First-principles data

Within PBE, ordered Sc0.875In0.125N (C2/m) ((010) in-plane biaxial strain of +1%) is found to have a maximum first-shell In–neighbour separation r_max of 2.365 Å and a lattice strain Δd/d0 of the (010) planes of -0.468 %.
Within MS2, BaCoSnTe4 (I-4) is found to have a max. atomic spin moment ms of 2.319 Bohr magnetons.
Within rigid-ion Morse (force field), Ba2ZrTiO6 (P4mm) ((001) in-plane biaxial strain of +1.5%) (remark: doubtful) is found to have a volume of 14.0 Å³ per atom.
ordered Si2.5Ge0.5C2 (Imm2) (uniaxially strained by -3% along [010]) was studied in PBEsol, where its volume equals 11.8 Å³ per atom.
Hf4ZrC5 (R-3m) (-2.25% biaxial strain in the (0001) plane) was studied in PBE, where its computed E_gap equals 0.00 eV.
Within PBEsol, Ta3N5 (Cmcm) is found to have a lattice constant a of 3.883 Å, a b of 10.22 Å, a cell parameter along the c axis of 10.24 Å, a crystal density of 10.01 g/cm^3 and an avg. NN distance rNN of 1.996 Å. In the lab, Ta3N5 (Cmcm) shows a = 3.886, b = 10.212, c = 10.262 Å (diffraction, on the paper's own axes) and a density of 9.85 g/cm³.
Within LDA, ordered Ga0.5Al0.5P (P3m1) (lattice parameters set to GaAlAs2 values) is found to have a B0 of 52 GPa.
TiMoN2 (P-6m2) (at 3 GPa) was studied in PBE, where its computed E_gap equals 0.00 eV.
Sn3Si3C4Ge2 (P3m1) (uniaxially strained by -3% along [1-100]) was studied in rev-vdW-DF2, where its mean transverse strain ε_trans equals 0.611 %.
Within GFN1-xTB (tight binding), rock-salt GaAs is found to have a GH of 19.91 GPa, a Hill Young's modulus EH of 54.41 GPa and an energy difference ΔE with respect to the wurtzite phase of 209.7 meV/atom. Experimentally, GaAs (F-43m) has a shear modulus of 47 GPa (polycrystal, 298 K) and a Young's modulus of 116 GPa.
RbAu3Se2 (P-3m1) was studied in WC, where its computed minimum direct band gap equals 1.586 eV.
Ag3AsSe3 (R3c) (at 1.5 GPa) was studied in PBEsol, where its computed E_gap equals 0.28 eV.